Computed values

Ga₂AlBP₄ in R3m was studied in PET-MAD-S 1.6 (machine-learned potential), where its V/N equals 18.1 Å^3/atom.

Zr2Ta3Al in Cmmm was studied in r2SCAN (remark: doubtful: the cell and its end members may not have kept one structure), where its energy of mixing ΔE_mix (reference states: Ta₅Al and Zr₅Al, both in space group Cmmm) equals 122.4 meV atom⁻¹.

Cd4Zn4S7Se in P3m1 was studied in r2SCAN, where its average electron effective mass equals 0.16 m₀.

Within r2SCAN, In₂Al₃P₅ in I-4m2 is found to have a V/N of 22.5 Å^3/atom.

Pb₅S₄Te in R-3m was studied in PET-OMat-S (machine-learned potential), where its single-crystal elastic constant C44 equals 38.65 GPa, its ν_VRH equals 0.273, its longitudinal acoustic velocity (polycrystalline average) equals 3.281 km/s, its shear sound speed (polycrystalline) equals 1.833 km/s and its θD^el equals 198.6 K.

Within LDA, Li₆H₅F in C2/m is found to have an average electron effective mass of 0.50 m₀.

Within r2SCAN, Cu₂HfP₂ in P-3m1 (at 8 GPa) (remark: without LO-TO splitting) is found to have a highest optical phonon frequency at Γ of 387 1/cm.

NaScSeTe in R3m was studied in PBEsol, where its single-crystal elastic constant C33 equals 60.45 GPa, its single-crystal elastic constant C44 equals 23.07 GPa, its ν_VRH equals 0.243, its longitudinal acoustic velocity (polycrystalline average) equals 4.038 km/s, its shear sound speed (polycrystalline) equals 2.354 km/s and its θD^el equals 265.6 K.

Within r2SCAN, NaMoAl₂F₆ in Fm-3m (remark: without LO-TO splitting) is found to have a highest optical phonon frequency at Γ of 541 1/cm.

Within AM05, Nb₂Pt in I4/mcm (on the lattice of Nb2Co) is found to have a density of states within about 0.2 eV of the Fermi energy of 0.887 states/eV per atom.

Within DD-PBE0, body-centered tetragonal ZnO is found to have a calculated band-gap energy of 2.55 eV. In experiments on ZnO (phase not stated), the band gap is 3.35 eV (bulk literature value).

Within SOGGA, LaScO₃ in R3c (on the lattice of YScO3) is found to have a calculated band-gap energy of 4.32 eV. Experiment gives unstrained LaScO3 (Pnma) a band gap of 6.0 eV (onset of optical conductivity).

NiIn₂SnBi in P3m1 was studied in r2SCAN, where its V/N equals 24.8 Å^3/atom.

TeAsCl in P3m1 was studied in rVV10, where its lowest Γ-point phonon frequency excluding acoustic modes (imaginary reported as negative) equals 95.25 1/cm.

Within PBEsol, Sr6Ag3AlSn2 in C2 is found to have a ΔEf of -0.37 eV/atom.

Within OFR2, In3Te in R-3m is found to have a calculated band-gap energy of 0.00 eV.

PbBrI in P2₁/m (+2% biaxial strain in the (100) plane) was studied in HSE06, where its calculated band-gap energy equals 3.11 eV.

PtPdCo₂Ni₂ in Imm2 was studied in r2SCAN, where its average distance between Co and its 6 nearest neighbours equals 2.351 Å.

Within LDA, half-Heusler TiPtGe is found to have a calculated Eg^dir of 1.796 eV.

KAgAl2S4 in I-42m was studied in r2SCAN, where its ε∞ (isotropic average) equals 4.394, its zero-frequency electronic refractive index (directional average) equals 2.096 and its signed birefringence (nε − nω) equals 0.087.

Within MS-PBEl, MgCd₂HgS₄ in Pm is found to have a calculated Eg^dir of 1.403 eV.

Within PET-MAD-S 1.6 (machine-learned potential), MgGaAlSe₂Te₂ in C2 (remark: without LO-TO splitting) is found to have a highest optical phonon frequency at Γ of 346 1/cm.

Nb₆C₂ON₃ in Cm (+1.2% biaxial strain in the (001) plane) was studied in MS-PBEl, where its density of states within about 0.4 eV of the Fermi energy equals 0.152 states/eV per atom.

Sr₂K₂NiO₂Se₂ in I4/mmm was studied in r²SCAN+rVV10, where its ΔEf equals -1.68 eV/atom.